DFT results

DFT (PBEsol) gives cubic MgAg6Cl8 in Fm-3m ((110) biaxial strain, ε = -1.6%) an atomic volume of 21.1 A^3/atom.
rev-vdW-DF2 predicts that tetragonal In2AlAs3 in I-4m2 (uniaxial strain ε = -3% along [110]) has an atomic volume of 27.1 A^3/atom.
CHGNet 0.3.0 (machine-learned potential) gives aluminum nitride (at p = 9 GPa) an atomic volume of 10.2 A^3/atom. Experimentally, AlN (P63mc) at ambient pressure has a volume of 10.43 Å³/atom (diffraction).
DFT (PBEsol) gives cubic ordered Mg0.75Cd0.25 in Pm-3m (uniaxial strain ε = +0.8% along [001]) an atomic volume of 21.4 A^3/atom.